r2SCAN0 run on Sr4HfCoO8 [Cmmm], neutral O vacancy (next to 1 Hf), 28-atom cell (remark: doubtful: a hybrid seldom loses a moment, so this one has probably kept a false state from its start) finished: theoretical maximum bandgap in the neighbourhood of the Fermi energy = 4.306 eV, theoretical energy gap between occupied and unoccupied states = 4.306 eV, total spin moment ms of the cell = 0.000 μB, largest atomic spin magnetic moment = 0.000 μB
HSEsol run on Cs3RbHg2Sn2 [Pm], K substituting for Rb, 1 in 4 finished: theoretical maximum bandgap in the neighbourhood of the Fermi energy = 0.701 eV, theoretical energy gap between occupied and unoccupied states = 0.701 eV
r2SCAN run on Sr2FeTaO6 [Fm-3m], P substituting for O, 1 in 24 (remark: not the ground state) finished: theoretical maximum bandgap in the neighbourhood of the Fermi energy = 0.650 eV, theoretical energy gap between occupied and unoccupied states = 0.650 eV [observed: Sr2FeTaO6 (alloy, Pnma): band gap 2.08 eV (nanostructure, diffuse reflectance)]
HSE06 run on Mg2ZrTiN4 [P2/m, No. 10], nitrogen-site carbon (next to 3 Mg, 1 Ti and 2 Zr), 1 of 16 replaced finished: theoretical maximum bandgap in the neighbourhood of the Fermi energy = 1.312 eV, theoretical energy gap between occupied and unoccupied states = 0.000 eV
HSE06 run on K6MnTe4 [P63mc, No. 186], manganese-site iron, 1 of 4 replaced (remark: doubtful) finished: theoretical maximum bandgap in the neighbourhood of the Fermi energy = 2.365 eV
HSE06 run on Fr3Cu3As2 [R-3m, No. 166], arsenic-site tellurium, 1 of 8 replaced finished: theoretical maximum bandgap in the neighbourhood of the Fermi energy = 1.675 eV, theoretical energy gap between occupied and unoccupied states = 0.000 eV
HISS run on K2TaNbO6 [Imm2, No. 44] finished: theoretical maximum bandgap in the neighbourhood of the Fermi energy = 4.184 eV, theoretical energy gap between occupied and unoccupied states = 4.184 eV [observed: KTa0.5Nb0.5O3 (alloy): band gap 3.6 eV]
HSE06 run on GaAl5As5Sb [P3m1, No. 156], neutral aluminum-on-gallium antisite defect, 48-atom host supercell finished: theoretical maximum bandgap in the neighbourhood of the Fermi energy = 1.101 eV, theoretical energy gap between occupied and unoccupied states = 1.101 eV
DD-RSH-CAM run on H2MnSeO5 [C2/c, No. 15], neutral manganese monovacancy, 36-atom host supercell (remark: not the ground state; doubtful) finished: theoretical maximum bandgap in the neighbourhood of the Fermi energy = 4.659 eV
GLLB-SC run on CdI2-type hafnium(IV) sulfide, hafnium-site platinum, 1 of 9 replaced finished: theoretical maximum bandgap in the neighbourhood of the Fermi energy = 2.100 eV, theoretical energy gap between occupied and unoccupied states = 2.100 eV [observed: undoped HfS2 (P-3m1): band gap 2.02 eV (300 K, transmittance and thermoreflectance)]
HSE06 run on RuAl2 [I4/mmm, No. 139], aluminum-site mercury, 1 of 18 replaced finished: theoretical maximum bandgap in the neighbourhood of the Fermi energy = 0.225 eV, theoretical energy gap between occupied and unoccupied states = 0.000 eV [observed: undoped RuAl2 (Fddd): band gap 0.3 eV (polycrystal, 95% dense, Arrhenius fit of resistivity above 500 K)]
GFN1-xTB (tight binding) run on GeSi3 [P31m, No. 157], germanium-site phosphorus (site 2 of 2), P doping level: 16.7% finished: theoretical maximum bandgap in the neighbourhood of the Fermi energy = 0.341 eV, theoretical energy gap between occupied and unoccupied states = 0.000 eV
CAM-B3LYP+SOC run on RaPdO2 [Cmcm, No. 63] finished: theoretical maximum bandgap in the neighbourhood of the Fermi energy = 5.774 eV, theoretical energy gap between occupied and unoccupied states = 5.774 eV
LDA run on 1T-hafnium(IV) selenide [P-3m1, No. 164] finished: theoretical maximum bandgap in the neighbourhood of the Fermi energy = 0.361 eV, theoretical energy gap between occupied and unoccupied states = 0.361 eV [observed: band gap 1.1 eV]
HLE17 run on In3GaSe4 [P1, No. 1], neutral selenium monovacancy (site 2 of 8), 32-atom host supercell finished: theoretical maximum bandgap in the neighbourhood of the Fermi energy = 0.676 eV, theoretical energy gap between occupied and unoccupied states = 0.676 eV
SCAN run on chalcopyrite cadmium tin diphosphide [I-42d, No. 122], tin-site tantalum, 1 of 8 replaced finished: theoretical maximum bandgap in the neighbourhood of the Fermi energy = 0.764 eV, theoretical energy gap between occupied and unoccupied states = 0.000 eV [observed: undoped CdSnP2 (chalcopyrite, I-42d): band gap 1.17 eV (298 K, direct)]
AM05 run on NaScAs2O7 [C2, No. 5] finished: theoretical maximum bandgap in the neighbourhood of the Fermi energy = 3.914 eV, theoretical energy gap between occupied and unoccupied states = 3.914 eV
r2SCAN run on LaFe3B4O12 [R32, No. 155], oxygen-site sulfur (site 3 of 3), S doping level: 8.33% (remark: not the ground state) finished: theoretical maximum bandgap in the neighbourhood of the Fermi energy = 1.062 eV, theoretical energy gap between occupied and unoccupied states = 1.062 eV
PBE0 run on Ag2PbMnCl6 [R-3, No. 148], neutral silver monovacancy, 30-atom host supercell finished: theoretical maximum bandgap in the neighbourhood of the Fermi energy = 4.015 eV, total spin moment ms of the cell = 14 μB, largest atomic spin magnetic moment = 4.558 μB
r2SCAN+rVV10 run on PdPbF6 [R-3m, No. 166], neutral hydrogen interstitial defect, 32-atom host supercell finished: theoretical maximum bandgap in the neighbourhood of the Fermi energy = 0.810 eV, theoretical energy gap between occupied and unoccupied states = 0.810 eV
r2SCAN0 run on Ti2Pt2InBi [Fdd2, No. 43], platinum-site silver, 1 of 8 replaced (remark: doubtful) finished: theoretical maximum bandgap in the neighbourhood of the Fermi energy = 1.398 eV, theoretical energy gap between occupied and unoccupied states = 1.398 eV, total spin moment ms of the cell = 1 μB, largest atomic spin magnetic moment = 0.997 μB
PBEsol+D3(BJ) run on BaP3 [P21/c, No. 14], barium-site strontium, 1 of 8 replaced finished: theoretical maximum bandgap in the neighbourhood of the Fermi energy = 1.243 eV, theoretical energy gap between occupied and unoccupied states = 1.243 eV
HSE06 run on ScAuSnS2Se [Cmcm], Br substituting for Se, 1 in 6 finished: theoretical maximum bandgap in the neighbourhood of the Fermi energy = 0.756 eV, theoretical energy gap between occupied and unoccupied states = 0.000 eV
HSE06+D3(BJ) run on InGaSe2 [P-6m2, No. 187], neutral indium monovacancy (next to 1 In and 3 Se), 48-atom host supercell (remark: doubtful) finished: theoretical maximum bandgap in the neighbourhood of the Fermi energy = 0.355 eV, total spin moment ms of the cell = 0.500 μB, largest atomic spin magnetic moment = 0.036 μB